Computed values

With DFT-PBEsol, we obtain for trigonal InGa₅As₆ (space group #156) (-2% uniaxial strain along [0001]) a mean atomic volume of 23.3 A^3/atom.
Calculations on hexagonal Nb₃Al₃C₅ (space group #194) with DFT-r2SCAN yield a mean atomic volume of 11.2 A^3/atom.
With DFT-PBEsol, we obtain for zinc-blende HgO (remark: without LO-TO splitting) a highest optical phonon frequency at Γ of 191 1/cm.
Calculations on orthorhombic ordered Sc₀.₇₅In₀.₂₅N (space group #47) (+1.5% shear strain between [100] and [010]) with DFT-PBE yield a strain energy of 1.234 meV atom⁻¹ and a shear component of the stress tensor of 2.217 GPa.
With DFT-PBE, we obtain for monoclinic CaCd₂ZnO₄ (space group #6) (+2.4% shear strain between [010] and [001]) a calculated bandgap energy of 0.70 eV.
With DFT-PBE, we obtain for hexagonal ErCr₆Ge₆ (space group #191) a mean atomic volume of 14.4 A^3/atom.
With DFT (LDA), we obtain for WSi2 (space group P6/mmm) a density of electronic states g(E) within roughly 0.2 eV on either side of the Fermi level of 0.428 states/eV per atom and an average band velocity magnitude at EF of 8.343 10⁵ m/s.
Calculations on trigonal K₃B₂Nb₃O₁₂ (space group #157) (+2.4% biaxial strain in the (0001) plane) with DFT-PBEsol yield an out-of-plane strain normal to (0001) of -1.651 %.
With DFT-PBE, we obtain for monoclinic Si₂GeO₆ (space group #5) a cell parameter a of 8.803 Å, a b lattice parameter of 4.998 Å, a unit-cell edge length c of 5.572 Å, a density of 3.045 g cm⁻³, a ⟨dNN⟩ of 1.645 Å and a conventional unit-cell parameter β of 90.65 degrees.
Calculations on tetragonal PbZrO₃ (space group #87) with HSE06@PBE yield a calculated bandgap energy of 3.53 eV.
With SCAN, we obtain for tetragonal Li₂NaGa₂ (space group #139) a density of electronic states g(E) within roughly 0.2 eV on either side of the Fermi level of 0.380 states/eV per atom.
Calculations on hexagonal ordered W₀.₅Mo₀.₅O₂ (space group #187) with r2SCAN+rVV10 yield a mean atomic volume of 11.3 A^3/atom.
With DFT (LDA), we obtain for orthorhombic Co₂PtPd (space group #47) (+1.5% biaxial strain in the (001) plane, other dimensions held) a density of electronic states g(E) within roughly 0.2 eV on either side of the Fermi level of 1.270 states/eV per atom, an average band velocity magnitude at EF of 2.907 10⁵ m/s, a DOS spin polarization near EF of -69.39 % and a maximum spin magnetic moment on a single atom of 1.813 μ_B.
With DFT-PBE, we obtain for rhombohedral Mg₆ZnS₇ (space group #166) a conduction-band effective mass of 0.41 m_e.
Calculations on tetragonal ordered Cs₀.₅Na₀.₅LiCl₃ (space group #123) (at 4.5 GPa) with vdW-DF2 yield a mean atomic volume of 22.4 A^3/atom.
Experiment gives unstrained Pd3P2S8 (trigonal, P-3m1) a = 6.836, c = 7.239 Å (single crystal). Calculations on Pd3P2S8 (space group P-3m1) (+1.5% uniaxial strain along [1-100]) with PBE+D3(BJ) yield a cell parameter a of 6.861 Å, a unit-cell edge length c of 7.225 Å, a density of 3.629 g cm⁻³, a ⟨dNN⟩ of 2.112 Å, a distance from phosphorus to the closest atom in its first coordination shell of 1.915 Å and a longest P bond length in the first coordination shell of 2.125 Å.
With DFT-PBE, we obtain for rhombohedral ordered HgS₀.₅Se₀.₅ (space group #160) (remark: doubtful) a unit-cell edge length c of 21.29 Å.
With DFT-r2SCAN, we obtain for Sb2Sn2O7 (space group Fd-3m) a direction-averaged hole mass mh (harmonic mean) of 2.571 m_e.
With DFT-PBE, we obtain for tetragonal ordered Ga₀.₅In₀.₅N (space group #123) (remark: doubtful) a density of electronic states g(E) within roughly 0.2 eV on either side of the Fermi level of 0.117 states/eV per atom.
Calculations on SnGe3Si2N8 (space group Pm) with DFT-PBE yield a conduction-band effective mass of 0.32 m_e.
With revPBE, we obtain for tetragonal ordered LaAg₂Mg₀.₅Cd₀.₅ (space group #123) (remark: doubtful: it includes the strain energy of another functional's geometry) a formation enthalpy of -0.25 eV atom⁻¹.
Experimentally, YTaO4 (C2/c) at ambient pressure has a band gap of 5.0 eV (transmittance). Calculations on tetragonal YTaO₄ (space group #115) (at 6 GPa) with DFT-PBEsol yield a calculated min. direct gap of 2.806 eV.
Calculations on AgAlCl4 (space group P-42c) with DFT-PBEsol yield an elastic constant C13 of 9.00 GPa, an elastic constant C33 of 15.70 GPa, an elastic constant C44 of 4.13 GPa, a Poisson's ratio (Voigt–Reuss–Hill average) of 0.354, a longitudinal sound velocity vl (polycrystalline) of 2.067 km s⁻¹ and a polycrystalline transverse sound velocity of 0.983 km s⁻¹.
With optB86b-vdW, we obtain for a sheet of CoCrS2Br2 a magnetization M of 0.50 Bohr magnetons per atom.